With LAK, we obtain for AsHSr (P2₁/m, No. 11) (+1.6% equibiaxial strain in (010)) a volume per atom of 23.6 Å³ per atom.
With PBEsol, we obtain for As₂CsK₂Rb₃ (P3m1, No. 156) a volume per atom of 40.4 Å³ per atom.
Calculations on PbHg3ZnTe5 (R3m) with HSE06 yield a volume per atom of 36.3 Å³ per atom.
With PBEsol, we obtain for O₂SSbZr₄ (P6̄m2, No. 187) a volume per atom of 15.7 Å³ per atom.
With PBEsol, we obtain for Cr3WSb8 (P422) a volume per atom of 19.9 Å³ per atom.
With rigid-ion Morse (force field), we obtain for θ-alumina a volume per atom of 8.9 Å³ per atom. When Al2O3 (C2/m) is measured, the volume is 9.37 Å³/atom (diffraction).
Calculations on CuPt₂ (P6₃/mmc, No. 194) with EAM (force field) yield a volume per atom of 13.5 Å³ per atom.
With AM05, we obtain for RuTeZr (F4̄3m, No. 216) a volume per atom of 20.4 Å³ per atom.
With PET-OMAD-S (machine-learned potential), we obtain for RbLaO2 (R-3m) a volume per atom of 19.2 Å³ per atom. In the lab, it shows a volume of 19.82 Å³/atom (diffraction).
Calculations on Co₂FeRh (I4̄m2, No. 119) (at 4 GPa) with r²SCAN yield a volume per atom of 11.9 Å³ per atom.
With HSE06, we obtain for Sc3Te2Se (P-3m1) (-4.5% uniaxial strain along [0001]) a volume per atom of 23.1 Å³ per atom.
Calculations on Ba₂F₂S (P3̄m1, No. 164) with PET-MAD-S 1.6+D3(BJ) (machine-learned potential) yield a volume per atom of 24.7 Å³ per atom.